## epsilon-bismuth sesquioxide, (100) biaxial strain, ε$_∥$ = +3%, ε$_⊥$ = 0
r²SCAN+D3(BJ) results
mean clamped-ion dielectric constant: 4.889
long-wavelength refractive index n$_∞$ averaged over polarisation directions: 2.211
measured: unstrained Bi2O3 (monoclinic, P21/c): refractive index = 2.45 (at 589 nm, only one index listed)

## orthorhombic LiInS [Cmcm]
PET-MAD-S 1.6 (machine-learned potential) results
volume per atom: 22.6 Å³ per atom

## cinnabar mercury(II) telluride, +2.4% shear deformation between [11-20] and [0001]
DFT-HSE06 results
calculated energy band gap: 1.30 eV
measured: unstrained HgTe (F-43m): band gap = 0 eV (a semimetal, at an unstated temperature)

## monoclinic Ag$_2$Cd$_2$I$_5$Cl [Cm]
DFT-PBEsol results
mean separation ⟨d⟩ between chlorine and its 3 closest neighbors: 2.732 Å
mean separation ⟨d⟩ between iodine and its 3 closest neighbors: 2.861 Å